DFT results

* hexagonal GeC7 in P-6m2, #187: PBE+D3(BJ) energy of formation 1.2 eV per atom
* Al2NP in P-3m1: LDA (VWN) density of states within about 0.2 eV of the Fermi level 0.302 states/eV per atom, mean Fermi velocity 9.709 10⁵ m/s
* tetragonal Mg2SiO4 (dimagnesium silicate) in I4/mmm, #139: DFT (PBE) volume 9 Å³ per atom [measured: Mg2SiO4 (Pnma): volume = 10.37 Å³/atom (diffraction)]
* delta′-Ti2N in I41/amd, -3% biaxial strain in the (001) plane: DFT (PBEsol) density of states at the Fermi level 0.342 states/eV per atom, energy relative to the unstrained cell 37.63 meV/atom, mean in-plane stress, positive in tension -17.54 GPa
* monoclinic Ag2NiSn in Pm, #6, +3.6% equibiaxial strain in (001): DFT (PBEsol) volume 17 Å³ per atom
* ε-Ag2V4O11 in C2/m: LAK (remark: doubtful: it includes the strain energy of another functional's geometry) energy of formation -2.3 eV per atom
* antiperovskite Y3InC, +2.4% equibiaxial strain in (110): optB88-vdW energy relative to the unstrained cell 14.70 meV/atom, mean in-plane stress, positive in tension 4.058 GPa
* tetragonal LaGeGa in I-4m2, #119, at the lattice parameters of LaGeSi: DFT-LDA density of states within about 0.2 eV of the Fermi level 0.351 states/eV per atom
* CrP in F-43m: DFT (PBEsol) density of states within about 0.2 eV of the Fermi level 0.510 states/eV per atom, mean Fermi velocity 4.449 10⁵ m/s, spin polarisation near the Fermi level -17.48 %, largest spin moment on one atom 2.137 μB, energy relative to the Pnma structure 786.2 meV/atom
* trigonal GeSi3C4 in P3m1, #156: DFT (PBEsol) (remark: without LO-TO splitting) top optical phonon 897 cm⁻¹
* ThMn12-type Be12Ti: DFT (PBEsol) density 2.351 g/cm³, mean distance to the nearest neighbour 2.152 Å, lattice constant a 7.297 Å, lattice constant c 4.140 Å, mean distance from the Ti site to its 20 nearest neighbours 2.666 Å [measured: density = 2.28 g/cm³ (ceramic), a = 7.376, c = 4.2 Å (powder, 303 K, X-ray diffraction)]
* tetragonal HfZr4N5 in I4/m, #87: PET-OMat-S (machine-learned potential) bulk modulus 240 GPa
* orthorhombic RbSrFeO3 in Cmce, #64: PBE+U largest spin moment on one atom 4.110 μB
* tetragonal EuMnSb2 in I4/mmm, #139: DFT (PBE) (remark: not the ground state) largest spin moment on one atom 6.510 μB
* orthorhombic Sc2PBr in Fmmm, #69, at 3 GPa: SCAN calculated band gap 0.0 eV
* Ge2SbGaTe5 in P3m1, +1.2% uniaxial strain along [0001]: rev-vdW-DF2 lattice constant a 4.181 Å, lattice constant c 16.97 Å, density 6.299 g/cm³, mean distance to the nearest neighbour 2.927 Å, shortest distance from Sb to its first shell of neighbours 3.002 Å, longest distance from Sb to its first shell of neighbours 3.185 Å
* trigonal Sn5Ge7 in P3, #143: PW91 (remark: doubtful: it includes the strain energy of another functional's geometry) energy of formation 0.1 eV per atom
* monoclinic Al8Se5S3 in Pm, #6, +2.4% biaxial strain parallel to (001), zero out-of-plane strain: optB88-vdW hole mass (harmonic mean over directions) 0.497 m_e
* rhombohedral Ni3Au3Sn2 in R-3m, #166, +0.75% equibiaxial strain in (11-20): r2SCAN meta-GGA volume 16 Å³ per atom
* CsCl-type RuSi in Pm-3m: DFT (PBE) lattice constant a 2.937 Å, density 8.470 g/cm³, mean distance to the nearest neighbour 2.543 Å [measured: a = 2.9 Å (α, CsCl type), density = 8.5 g/cm³ (β, B2)]
* CaCu5-type YCu5 in P6/mmm: RPBE volume 16 Å³ per atom [measured: volume = 14.81 Å³/atom (diffraction)]
* rhombohedral SnMoS2Se2 in R3m, #160: PBE+D3(BJ) volume 21 Å³ per atom
* B6P5As in Cm: r2SCAN meta-GGA mean distance from the B site to its 4 nearest neighbours 1.981 Å
* LaCrGe3 in P63/mmc, -2% biaxial strain in the (0001) plane: DFT (PBEsol) strain normal to the (0001) plane 1.099 %